Simulation summary

| Compound | Space group | Method | Remark | Result | expt. |
|---|---|---|---|---|---|
| PbLuO2F | Pnma, orthorhombic | r²SCAN+rVV10 | - | formation energy -2.91 eV per atom | - |
| L12 yttrium trialuminide | Pm-3m, cubic | r2SCAN | - | shear modulus 70.5 GPa; Young's modulus 165 GPa | - |
| lithium thallium scandium fluoride (LiTl2ScF6) | P-3m1, trigonal | HSE06 | - | theoretical least direct gap 6.13 eV | - |
| KFe(CN)2 | Cm, monoclinic | r2SCAN | the magnetic order is undecided | largest atomic moment 2.63 μB; magnetisation 0.35 T; lead of parallel spins over the best other order 0.1 meV per magnetic atom | - |
| potassium hexafluorocobaltate(III) | P2/m, monoclinic | r²SCAN+U | - | largest atomic moment 3.16 μB; magnetisation 0.00 T; lead of parallel spins over the best other order -1 meV per magnetic atom | - |
| Mg5(BO3)2I4 | P2, monoclinic | PBE | - | density 2.82 g/cm³; energy above competing phases 26 meV/atom; cohesive energy 4.65 eV/atom | - |
| bismuth rhodium telluride (BiRhTe) | P2_13, cubic | PBE | - | volume 24.0 Å³ per atom | - |
| potassium strontium tungsten oxide (K2Sr2W3O12) | C222, orthorhombic | HSE06 | - | theoretical least direct gap 5.93 eV | - |
| chromium oxide (Cr5O8) | C2, monoclinic | r²SCAN+U | - | formation energy -2.29 eV per atom | - |
| rubidium molybdenum oxide (Rb2Mo8O25) | C2/m, monoclinic | r²SCAN+rVV10 | - | net magnetic moment 0.00 μB per atom | - |
| MnSb2O6 | P42/mnm | r²SCANh | - | formation energy -1.71 eV per atom | - |
| scandium palladium arsenide (ScPdAs) | F-43m, cubic | r2SCAN | - | density 6.64 g/cm³; cohesive energy 4.81 eV/atom | - |
| Nd2CuZn | Fm-3m | r2SCAN | - | bulk modulus 60 GPa | - |
| magnesium hexafluorozirconate | P4_2/m, tetragonal | DD-r²SCANH with spin-orbit coupling | - | excess of the least direct gap over the band gap by DD-r2SCANH 0.12 eV | - |
| sodium beryllium aluminum fluoride (NaBeAlF6) | P-31c, trigonal | r2SCAN | - | net magnetic moment 0.00 μB per atom | - |
| iron oxybromide | Pmmn, orthorhombic | r²SCAN+U | - | largest atomic moment 3.86 μB; magnetisation 0.00 T; lead of parallel spins over the best other order -103 meV per magnetic atom | - |
| tetradymite (Bi2Te2S) | R-3m, rhombohedral | r²SCAN+D4 | - | density 7.26 g/cm³; energy above competing phases -11 meV/atom | density = 7.581 g/cm³ (tetradymite, natural mineral) |
| lithium boride (Li7B6) | P-6m2, hexagonal | PBE | - | volume 10.2 Å³ per atom | - |
| Na-Eu-Au compound NaEuAu2 | Amm2, orthorhombic | r2SCAN | - | largest atomic moment 6.84 μB; magnetisation 0.82 T; size of the spin polarisation at Fermi level 37 %; lead of parallel spins over the best other order 10 meV per magnetic atom | - |
| rubidium potassium copper fluoride (RbKCu2F6) | P4/mcc, tetragonal | r2SCAN | - | volume 13.7 Å³ per atom | - |
| KMnCrTe2 | I-4m2 | r²SCAN+rVV10 | - | formation energy -0.72 eV per atom | - |
| Ca2NI | R-3m, rhombohedral | PBE | - | net magnetic moment 0.00 μB per atom | - |
| lead metagermanate | R-3, rhombohedral | r2SCAN | - | volume 20.4 Å³ per atom | volume = 17.08 Å³/atom (293 K, diffraction) |
| SrMgGe | Pnma | PBE | - | net magnetic moment 0.00 μB per atom | - |